DFT results

Sc2AlSb3O12 (P21/c) by r2SCAN+rVV10 → theoretical bandgap energy 2.88 eV
Li17Zr9N17 (Cm), neutral N vacancy, N-rich by r2SCAN → defect formation energy 4.19 eV
BaLa11 (P-3m1) by r2SCAN+rVV10 → formation energy per atom 0.02 eV atom⁻¹
CsNbBAsO6 (Pna21), (100) surface by r2SCAN → ionization potential (IP) 5.29 eV
Ba4Zr2Nb10O17F2 (I4/mmm) by r2SCAN → net spin moment 0.00 μB/atom
BiHf7Zr8O32 (P-42m) by r2SCAN → formation energy per atom -3.55 eV atom⁻¹
In4GaSbAs4 (I-4) by HSE06 → net spin moment 0.00 μB/atom
CuNiVO4 (Imma) by r2SCAN+rVV10 → theoretical bandgap energy 0.60 eV
Cs4Na2La2H3F9 (Pm-3m) by HSE06 → theoretical bandgap energy 4.25 eV
RbCuHfSeS2(010) slab (Cmcm) by r2SCAN → γ_surf 0.32 J m⁻²
Sr5V3O13 (P-6), (10-11) surface by r2SCAN (remark: may be polar) → γ_surf 0.74 J m⁻²
niobium indium carbide MAX phase (P6_3/mmc) by r2SCAN+rVV10 → formation energy per atom -0.54 eV atom⁻¹
Li4BiInO6 (P2/c) by an optimally tuned hybrid (PBE-based) → tuned fraction of short-range exact exchange 28.4 %, ⟨r²⟩ − ⟨r⟩² of the Wannier function used for tuning 1.03 Å²
Cd31TcTe24Se8 (Cmm2) by r2SCAN+rVV10 → formation energy per atom -0.52 eV atom⁻¹
NdBO3 (Pnma), (110) surface by r2SCAN → γ_surf 1.06 J m⁻²
Ba2Cu2ThS5 (C2/m) by r2SCAN → volume per atom 24.0 Å³ per atom [measured: volume 23.49 Å³/atom (100 K, diffraction)]
Ba32Y16CuO48F15 (Cm) by HSE06 → theoretical band gap with SOC 3.58 eV
Hf3Pt (Pm-3n) by r2SCAN → net spin moment 0.00 μB/atom
AgCu2PS4 (Pmn2_1), H in an interstitial position by the study of a defect (r2SCAN, against HSE06's band edges) → defect formation energy at mid-gap under the most favorable growth conditions 2.04 eV
Mg23OsMo8O48 (P1) by HSE06 → theoretical band gap with SOC 1.92 eV, ρ_calc 4.55 g/cc, decomposition energy (negative if stable) 79 meV atom⁻¹
BeReON2H (R3m) by r2SCAN+rVV10 → formation energy per atom -1.17 eV atom⁻¹
CuSe (P-3m1), (0001) surface, slab: large by r2SCAN → energy of adsorption of COOH (r²SCAN meta-GGA) 0.05 eV, energy of adsorption of HCOO (r²SCAN meta-GGA) -0.30 eV, r2SCAN adsorption energy difference (COOH minus HCOO) 0.35 eV
SrCaBiTaO6 (R3) by derived from HSE06, and from the study of self-trapping (r2SCAN, with the carrier's self-interaction removed), with any spin-orbit correction → theoretical bandgap with any SOC correction, minus the depth of the hole polaron level 3.02 eV
Ca15Rh(O2)16 (I4/mmm) by PBE0 → volume per atom 12.3 Å³ per atom
Mn9Cu2Al5(201) slab (P4/mmm) by r2SCAN → γ_surf 1.77 J m⁻²
Zn23Be2S24 (P1) by r2SCAN → formation energy per atom -0.94 eV atom⁻¹
Cs2LiFe(AsO4)2 (Pc) by r2SCAN+U → formation energy per atom -1.85 eV atom⁻¹
BaHfW2O6(031) slab (Amm2) by r2SCAN (remark: may be polar) → γ_surf 1.58 J m⁻²
Sr2BeSb2(012) slab (Pmmn) by r2SCAN+rVV10 → workfunction 3.26 eV
Nd2Os3B5(20-1) slab (C2) by r2SCAN → γ_surf 2.02 J m⁻²
MgIr3O6 (P21) by r2SCAN → formation energy per atom -1.08 eV atom⁻¹
NaLi2In4Rh5F30 (P-3) by r2SCAN → volume per atom 12.6 Å³ per atom